crystal, space group, functional, remark, formation energy per atom [eV/atom], measured
LiCaAlF6, P-31c, LAK, -, -3.9, -
BGSe (BaGa₄Se₇), "Pc, #7", LAK, -, -1.0, -
NaCl-type praseodymium monoarsenide, -, DFT-r2SCAN, -, -1.8, formation enthalpy = -73.4 kcal/mol (NaCl structure)
Heusler MnNi₂Sn, -, HSEsol, -, -0.4, "formation enthalpy = -119 kJ/mol (give or take 0.03, by high-temperature direct reaction calorimetry)"
3R-copper(I) chromite, -, B3LYP, -, -1.9, "formation enthalpy = -670.8 kJ/mol (delafossite 3R, powder, 298 K, third-law analysis of literature emf data with measured heat capacity)"
defect chalcopyrite CdGa2S4, I-4, DFT-PBEsol, -, -0.7, -
Ba(IO₃)₂·H₂O, "C2/c, #15", rVV10, -, -1.2, formation enthalpy = -316 kcal/mol for Ba(IO3)2(H2O) (298 K)
KYbW2O8, C2/c, LAK, -, -2.8, -
half-Heusler BiLaPd, -, optB86b-vdW, -, -1.0, -
As₃Sn₄, "R-3m, #166", r2SCAN+D4, -, -0.1, -
BiMnO3, C2/c, "r2SCAN, corrected for spin-orbit coupling", -, -1.6, -
aurous iodide (AuI), "P4₂/ncm, #138", BEEF-vdW, it relaxed far from the starting structure, -0.1, formation enthalpy = 0 eV/atom (298 K)
L21 Ni₂SnZr, -, r2SCAN+rVV10, -, -0.5, -
Rb4Ge(P2S6)2, C2/c, rVV10, -, -0.7, -
BiO₁₂Pb₃V₃, "Cc, #9", BEEF-vdW, -, -2.0, -
bytízite (Cu₃SbSe₃), -, DFT-r2SCAN, -, -0.2, "formation enthalpy = -164 kJ/mol, or -0.243 eV per atom (at 298 K, by electromotive force measurements)"
AlNi₂Ti, "Fm-3m, #225", DFT-r2SCAN, -, -0.6, -
heptachromium tricarbide (Cr₇C₃), "Pnma, #62", r2SCAN0, -, 0.3, "formation enthalpy = -149.2 kJ/mol, or -0.1546 eV/atom (298 K, adiabatic oxygen combustion calorimetry)"
Th3P4-type trihafnium tetranitride, -, rVV10, -, -1.6, -
β-GaS, P63/mmc, DFT (LDA), -, -0.7, formation enthalpy = -50 kcal/mol (298 K)
chalcopyrite zinc tin diarsenide, "I-42d, #122", r2SCANh, -, -0.3, formation enthalpy = -58.6 kJ/mol
Li2MoO4, R-3, PBE+D3, -, -2.2, formation enthalpy = -363.36 kcal/mol (298 K)
2H-stannic sulfide, "P-3m1, #164", "HSE06, corrected for spin-orbit coupling", -, -0.4, formation enthalpy = -40 kcal/mol (berndtite)
CaP₂Zn₂, "P-3m1, #164", DFT-PBE, -, -0.7, -
Cu₂O₂Pb, "C2/c, #15", vdW-DF3-opt2, -, -0.8, -
beta-tripotassium hexafluoroaluminate, -, DFT-HSE06, -, -3.3, K3AlF6 (I41/a): formation enthalpy = -3326.3 kJ/mol (298 K)
fergusonite LaNbO4, C2/c, PBE+D3, -, -3.2, -
BaMn₂Sb₂, "I4/mmm, #139", BEEF-vdW, -, -0.5, -
chromium monoboride (CrB), "Cmcm, #63", r2SCAN+D4, -, -0.5, formation enthalpy = -75.3 kJ/mol (298.15 K)
beta-silver monoiodide, "P6₃mc, #186", DFT-HSE06, -, -0.4, "formation enthalpy = -61.8 kJ/mol, or -0.32 eV/atom (iodargyrite, 298 K)"
tetragonal AuBr₃Cs perovskite, -, DFT (LDA), -, -0.9, -
molybdenum hemicarbide (Mo₂C), "Pbcn, #60", "BEEF-vdW, with its ensemble's spread", -, -0.1, "formation enthalpy = -52.3 kJ/mol (orthorhombic, 298 K)"